Computed values

Compound & Space group & System & measured & Theory & Remark & Atomic volume [Å3/atom] \\
\hline
InAuZr & F$\bar{4}$3m & - & - & DFT-LDA & - & 21.5 \\
GeSi$_3$ & P2/m & - & - & GFN1-xTB (tight binding) & - & 22.6 \\
AlWTi & Fmm2 & - & - & MACE-MPA-0 (machine-learned potential) & - & 16.0 \\
HfSc$_2$MgO$_6$ & R$\bar{3}$ & - & - & r²SCAN & - & 12.1 \\
Sn$_5$C & I$\bar{4}$m2 & - & - & r²SCAN & - & 28.1 \\
PdNb$_6$Mo & I4/mmm & - & - & PET-MAD-S 1.6 (machine-learned potential) & - & 17.4 \\
TaTiC2 & P4/mmm & - & - & HSE & - & 10.5 \\
InAuTe$_2$ & I$\bar{4}$2m & - & - & mBEEF & - & 36.2 \\
Lu$_2$YF$_3$Br$_6$ & C2/m & -0.5% uniaxial strain along [001] & - & HSE06+D3(BJ) & - & 27.0 \\
Ga$_3$V$_2$Ti & Cmmm & -2.4% uniaxial strain along [010] & - & GGA-PBEsol & - & 13.9 \\
zinc-blende ZnSe & - & - & volume 22.76 Å³/atom (diffraction) & r2SCAN+D3(BJ)-ATM & - & 22.5 \\
zinc-blende ZnTe & - & +1% uniaxial strain along [111] & unstrained ZnTe (F-43m): volume 28.22 Å³/atom (diffraction) & rMS-RPBEl & - & 29.3 \\
NiLaO$_2$ & P4/mmm & - & - & GGA-PBEsol & doubtful & 12.6 \\
GaIn$_5$S$_8$ & I$\bar{4}$ & at 2 GPa & - & GGA-PBEsol & - & 21.6 \\
SnCdSr & P6$_3$mc & - & - & rMS-RPBEl & - & 30.0 \\
HgCd$_2$MgO$_4$ & R3m & - & - & vdW-DF3-opt1 & - & 15.3 \\